Computed values

AuZn$_5$ in P$\bar{6}$2m, No. 189 (biaxially strained by -0.5% in the (0001) plane) was studied in BEEF-vdW, where its mean atomic volume equals 16 Å³ per atom.
Within SevenNet-l3i5 (machine-learned potential), CrGaRu$_2$ in Fm$\bar{3}$m, No. 225 is found to have a mean atomic volume of 14 Å³ per atom.
CuIrMg$_4$ in I422, No. 97 (pressure: 5 GPa) was studied in HSE06, where its mean atomic volume equals 17 Å³ per atom.
Al$_2$MoW in P4mm, No. 99 was studied in PBEsol, where its mean atomic volume equals 15 Å³ per atom.
Experiment gives Ni2Ta (I4/mmm) a volume of 13.11 Å³/atom (diffraction). Ni$_2$Ta in I4/mmm, No. 139 was studied in r2SCAN+rVV10, where its mean atomic volume equals 13 Å³ per atom.
NaRhSnZr in F$\bar{4}$3m, No. 216 was studied in r2SCAN, where its mean atomic volume equals 18 Å³ per atom.
Within r2SCAN, Ag$_3$La$_4$Pt$_2$Zn$_3$ in Fmm2, No. 42 is found to have a mean atomic volume of 23 Å³ per atom.
Within HSE06, Pd$_2$YZn in P4/mmm, No. 123 is found to have a mean atomic volume of 18 Å³ per atom.
Within MACE-MPA-0 (machine-learned potential), Ta3NbAs4S4 in Pm is found to have a mean atomic volume of 18 Å³ per atom.
Ag2Cu3Al2 in C2/m was studied in PBEsol, where its mean atomic volume equals 14 Å³ per atom.
Within SevenNet-0+D3(BJ) (machine-learned potential), Ca$_3$GeO$_8$Sr$_3$ in C2/m, No. 12 is found to have a mean atomic volume of 15 Å³ per atom.
Measurements on BP (F-43m) find a volume of 11.68 Å³/atom (diffraction). Within GFN1-xTB (tight binding), rocksalt boron phosphide is found to have a mean atomic volume of 11 Å³ per atom.
Within HSE06, Ag$_4$PdSr in P$\bar{6}$m2, No. 187 (biaxially strained by -2% in the (10$\bar{1}$0) plane) is found to have a mean atomic volume of 21 Å³ per atom.
AuNi$_2$Sn$_2$ in P3m1, No. 156 was studied in BLYP, where its mean atomic volume equals 19 Å³ per atom.
half-Heusler GePtTi in F$\bar{4}$3m, No. 216 (biaxially strained by -1.5% in the (110) plane) was studied in SCAN+rVV10, where its mean atomic volume equals 17 Å³ per atom.
Al$_2$MgSr in R3m, No. 160 was studied in SevenNet-l3i5 (machine-learned potential), where its mean atomic volume equals 27 Å³ per atom.